Calculated properties

At the LAK level, Ta4WMoRu2 (Amm2) shows a theoretical energy band gap of 0.0 eV.
According to HSE06, AlGa₃N₂As₂ (#156) has a theoretical energy band gap of 0.0 eV.
At the LDA level, MgSiF6 (Fm-3m) shows a theoretical energy band gap of 7.4 eV.
At the r2SCAN level, Sr₃Ag₂Sn₂P₄ (#164) shows a theoretical energy band gap of 0.0 eV.
At the r²SCAN+D3(BJ) level, β-indium monoselenide (uniaxial strain ∥ [112̄0]: -1%) shows a theoretical energy band gap of 0.9 eV. When unstrained InSe (P63/mmc) is measured, the band gap is 1.27 eV (300 K, optical absorption).
At the MS0 level, BaSi2 (P6/mmm) shows a theoretical energy band gap of 0.0 eV. Experiment gives BaSi2 (phase not stated) a band gap of 1.3 eV (approximate value).
At the HSE06 level, copper thiophosphate (#121) shows a theoretical energy band gap of 2.1 eV.
According to WC, Sc2AlN (P63/mmc) has a theoretical energy band gap of 0.0 eV.
According to HISS, LaZnAsO (#166) has a theoretical energy band gap of 2.0 eV. In the lab, LaZnAsO (tetragonal ZrCuSiAs-type, P4/nmm) shows a band gap of 1.5 eV (quoted from earlier work).
At the MS-PBEl level, Zn2As2O7 (C2/c) shows a theoretical energy band gap of 2.5 eV.
According to HSE12s, Cs₂PdH₄ (#139) has a theoretical energy band gap of 3.7 eV.
According to HSE06, half-Heusler LuNiSb has a theoretical energy band gap of 0.4 eV.
At the PBEsol level, LiMgPtSn (#216) shows a theoretical energy band gap of 0.0 eV.
At the HSE06 level, Cu3Co4Ge2 (P-3m1) shows a theoretical energy band gap of 0.0 eV.
At the PBEsol level, Cu₂MnI₄ (#121) (at the lattice parameters of Cu₂CoI₄) shows a theoretical energy band gap of 1.2 eV.
At the rSCAN level, K₂TeBr₄I₂ (#87) ((001) in-plane biaxial strain of -1.5%) shows a theoretical energy band gap of 2.0 eV.
According to PBE0, ScGaAl2N4 (Cmmm) has a theoretical energy band gap of 4.2 eV.
According to HSE06, Sr₂Al₃Ga₅S₁₄ (#1) has a theoretical energy band gap of 3.1 eV.
At the PBEsol level, ordered Hf₂.₅Ti₀.₅In (#21) shows a theoretical energy band gap of 0.0 eV.
At the DD-RSH-CAM level, BaTeF6 (C2/m) (on the lattice of SrTeF6) (remark: doubtful: a control may not isolate what it is meant to, or may not be quite as described) shows a theoretical energy band gap of 8.3 eV.
At the r2SCAN level, NaAsTi₂O₆ (#12) shows a theoretical energy band gap of 2.2 eV.
According to HSE06, ordered MgS₀.₂₅Te₀.₇₅ (#160) has a theoretical energy band gap of 2.7 eV.
According to PBEsol, La₂Cu₂GeSi (#99) has a theoretical energy band gap of 0.0 eV.
According to RS-DDH, In₃AsS₃ (#8) (uniaxial strain ∥ [001]: +1.5%) has a theoretical energy band gap of 1.2 eV.
At the HSE06 level, CoNi₅Al₂ (#139) shows a theoretical energy band gap of 0.0 eV.
At the GAM level, HfRhNiCu (#47) ((001) in-plane biaxial strain of +1.6%) shows a theoretical energy band gap of 0.0 eV.
According to HSE06, LaHfNbO₆ (#163) (+1% biaxial strain in (0001), no Poisson relaxation) has a theoretical energy band gap of 5.3 eV.
At the HISS level, aluminium niobate (#216) shows a theoretical energy band gap of 7.4 eV.
According to DSH, Na₃LiB₂F₁₀ (#12) has a theoretical energy band gap of 14.1 eV.
According to HSE12, CdAu₂GeS₂Se₂ (#5) has a theoretical energy band gap of 2.3 eV.
At the r2SCAN level, TaW₂MoAs₄ (#25) shows a theoretical energy band gap of 0.0 eV.
At the HSE06+D3(BJ) level, C2Cl4S2 (P21/c) (at 3 GPa) shows a theoretical energy band gap of 4.1 eV.